Simulation summary

monoclinic BiO2 in C2/c, atoms: as cut, against: InP; G₀W₀@r2SCAN; one-shot GW band gap: 2.15 eV [experimental value: optical gap = 2.0 eV (at an unstated temperature)]
CaMgS2 in R-3m; G₀W₀@r2SCAN; one-shot GW band gap: 4.76 eV
trigonal LaZrSbO6 in P312; G₀W₀@r2SCAN; one-shot GW band gap: 5.74 eV
zinc-blende GaP in F-43m, atoms: as cut; G₀W₀@r2SCAN; one-shot GW band gap: 2.40 eV [experimental value: band gap = 2.26 eV (approximate)]